When hcp magnesium metal (-0.8% biaxial strain in the (11-20) plane) is calculated with PET-OMAD-S (machine-learned potential), the total energy per atom referenced to zero strain is 0.623 meV atom⁻¹ and the average in-plane stress (tensile positive) is -0.554 GPa.

We ran PBEsol on the tantalum titanium vanadium carbide Ta$_2$TiVC$_4$ (Pmmm, no. 47) (-1.6% biaxial strain in the (010) plane) and found that its D(E) averaged from about 0.2 eV below to about 0.2 eV above E$_F$ is 0.365 states/eV per atom, its total energy per atom referenced to zero strain is 14.29 meV atom⁻¹ and its average in-plane stress (tensile positive) is -14.06 GPa.

When the indium gallium scandium nitride InGa$_2$ScN$_4$ (P-42m, no. 111) (+1% uniaxial strain along [100]) is calculated with PBEsol, the V/N is 13.1 Å3/atom.

When CuAu-I-type PtMn is calculated with revTPSS, the calculated energy gap is 0.00 eV. In experiments on it, the band gap is 0 eV (metallic, no gap).

When the tungsten titanium oxide WTiO$_4$ (Cmmm, no. 65) (+1.5% biaxial strain in the (001) plane) is calculated with revPBE, the V/N is 11.4 Å3/atom.

We ran LDA on CsCl-type nickel monoaluminide and found that its D(E) averaged from about 0.2 eV below to about 0.2 eV above E$_F$ is 0.395 states/eV per atom and its ⟨v$_F$⟩ is 7.245 10⁵ m/s.

When HfGe2SiO8 (Cmmm) (+3.6% uniaxial strain along [010]) is calculated with PBE, the electron effective mass m* is 0.32 m₀.

We ran PBE on ZrSiO$_4$ (zirconium orthosilicate) (P4/nbm, no. 125) and found that its V/N is 10.0 Å3/atom. As measured, ZrSiO4 (I41/amd) has a volume of 10.86 Å³/atom (diffraction).